DFT results

Task: estimate the RPBE result for Bi₂AuAgBa₂ (P6̄m2) (1:1 superlattice).
Answer: formation enthalpy -0.8 eV/atom

Q: What does PBEsol give for FeMnC₂O₆ (R3̄) (1:1 superlattice) (remark: not the ground state)?
A: The GH is 28.06 GPa, the Young's modulus (Voigt–Reuss–Hill average) is 77.98 GPa, the largest normal-mode wavenumber at the simulation cell's Brillouin-zone center is 1374 cm-1, the largest on-site spin moment is 4.154 μB, the ν_VRH is 0.390 and the polycrystalline longitudinal sound velocity is 6.283 km/s.

Task: estimate the PET-OMat-S+D3(BJ) (machine-learned potential) result for a sheet of WSSe (two layers, turned 180°, S over Se).
Answer: bilayer binding energy 0.383 J/m2

Task: estimate the PBE result for hcp titanium.
Answer: cell volume per atom 17 Å³ per atom
When it is measured, the volume is 17.64 Å³/atom (diffraction).

Q: What does PBE+D3(BJ) give for SiGeN₂O (Cm) (1:1 superlattice)?
A: The electron band mass is 0.46 m0.

Q: What does LDA give for MoTeSe (P6₃mc)?
A: The harmonic mean of the directional hole effective masses is 1.141 m0.

Task: estimate the PBE result for NiMnFe₂B₄ (Pm) (1:1 superlattice).
Answer: electronic density of states near the Fermi level (within about 0.4 eV) 0.568 states/eV per atom, electron spin polarization in an energy window around EF -38.66 % and largest on-site spin moment 1.418 μB

Task: estimate the PBEsol result for hcp palladium (P6₃/mmc) (remark: doubtful).
Answer: electronic density of states near the Fermi level (within about 0.4 eV) 1.724 states/eV per atom

Task: estimate the WC result for SnGaCu₆ (P3̄m1) (2:2 superlattice).
Answer: computed band gap Eg 0.0 eV

Q: What does PBE give for Si₂TeS₃ (C2)?
A: The mean interatomic distance between silicon and its 3 nearest neighbouring atoms is 2.164 Å.

Q: What does PBE give for Ni₄PtCuFe₂ (P2/m) (2:2 superlattice)?
A: The cell volume per atom is 12 Å³ per atom.

Q: What does LDA give for BaCaZrNbO6 (Amm2) (2 + 2 superlattice) (remark: doubtful: it includes the strain energy of another functional's geometry)?
A: The formation enthalpy is -3.4 eV/atom.